First-principles data

Ba4WN4Cl2 (P21/m), (100) surface, ending in Ba over N, from the bulk band edges / DFT-HSE06 / ionization potential: 3.5 eV
Cu₂CdGeTeSe₃ (Cm), (110) surface, terminated by a half layer of Cd, with Te beneath, from the bulk band edges / r2SCAN+rVV10 / ionization potential: 4.6 eV
Ba₄Cu₂O₇ (P2₁/c), (100) surface, Ba₂O₂-terminated, with Cu₂O₃ beneath, from the bulk band edges / DFT-r2SCAN / ionization potential: 3.0 eV
hexagonal CaAl₂O₄, (112̄0) surface, O-terminated, with 2 Al beneath, from the bulk band edges / DFT-r2SCAN / ionization potential: 7.7 eV
Ba₆Te₂Se₃S (C2/m), (512) surface, terminated by Ba₂TeSe (out of Ba₆Te₂Se₃S), with Ba₄TeSe₂S (out of Ba₆Te₂Se₃S) and Ba₆Te₂Se₃S beneath, from the bulk band edges / r2SCAN+rVV10 / ionization potential: 4.6 eV
MgGeP2 (I-42d), (001) surface, ending in half a plane of P over MgGe, from the bulk band edges / DFT-r2SCAN / ionization potential: 5.6 eV
scheelite-type KTcO₄, (001) surface, terminated by 2 O, with KTc beneath, from the bulk band edges / DFT-HSE06 / ionization potential: 8.7 eV
CuNiF₄ (P2₁/c), (010) surface, terminated by 2 F, with CuNi beneath, from the bulk band edges / r2SCAN+U / ionization potential: 7.5 eV
Ba₂ZnAsN (P2₁/m), (001) surface, Ba-terminated, with As beneath, from the bulk band edges / DFT-HSE06 / ionization potential: 2.6 eV
K₂VO₂F₃ (Pnma), (001) surface, K-terminated, with F beneath, from the bulk band edges / DFT-HSE06 / ionization potential: 6.3 eV
SiO2 (I-43m), (110) surface, ending in half a plane of O over 2 Si, from the bulk band edges / DFT-HSE06 / ionization potential: 11.7 eV [measured: SiO2 (amorphous): ionisation energy = 9.4 eV]
Na₃(HSO₄)(SO₄) (P2₁/c), (010) surface, terminated by a half layer of Na, with O beneath, from the bulk band edges / DFT-HSE06 / ionization potential: 6.2 eV
Sr₈PtSi₂O₁₄ (C2), (201̄) surface, O-terminated, with SiO beneath, from the bulk band edges / DFT-HSE06 / ionization potential: 5.9 eV
Ge2SeS (Pmc21), (012) surface, ending in Se over S and Ge, from the bulk band edges / r2SCAN+rVV10 / ionization potential: 5.3 eV [measured: Ge2SeS (alloy, Pnma): ionisation energy = 5.6 eV (XPS)]
half-Heusler ScRhTe, (100) surface, terminated by a half layer of Rh, with ScTe beneath, from the bulk band edges / DFT-HSE06 / ionization potential: 3.8 eV
half-Heusler TiPtSn, (110) surface, TiPtSn-terminated, with TiPtSn beneath, from the bulk band edges / DFT-r2SCAN / ionization potential: 4.7 eV
Rb3NaTiO4 (P21/c), (100) surface, ending in Rb over O, from the bulk band edges / DFT-r2SCAN / ionization potential: 3.4 eV
MgHgCd₂S₄ (I4̄2m), (001) surface, terminated by a half layer of Cd, with 2 S beneath, from the bulk band edges / DFT-HSE06 / ionization potential: 6.2 eV
Cu₄SnP₁₀ (R3m), (022̄1) surface, terminated by a half layer of P, with Sn, 3 P and CuP₃ beneath, from the bulk band edges / DFT-r2SCAN / ionization potential: 5.2 eV
PtS (P4₂/m), (001) surface, terminated by a half layer of Pt, with 2 S beneath, from the bulk band edges / DFT-r2SCAN / ionization potential: 6.0 eV
orthorhombic TmFeO₃, (001) surface, terminated by 2 O, with O beneath, from the bulk band edges / DFT-HSE06 (remark: 4f levels left out) / ionization potential: 6.6 eV
orthorhombic GeS₂ (Fdd2), (111) surface, S-terminated, with S and 2 S beneath, from the bulk band edges / r2SCAN+rVV10 / ionization potential: 6.5 eV
anti-Ruddlesden-Popper Sr₄P₂O (I4/mmm), (101) surface, terminated by a half layer of SrO, with Sr beneath, from the bulk band edges / r2SCAN+rVV10 / ionization potential: 2.5 eV
KLiYF5 (P21/c), (010) surface, ending in Li over F, F, K, F, F and F, from the bulk band edges / DFT-HSE06 / ionization potential: 8.9 eV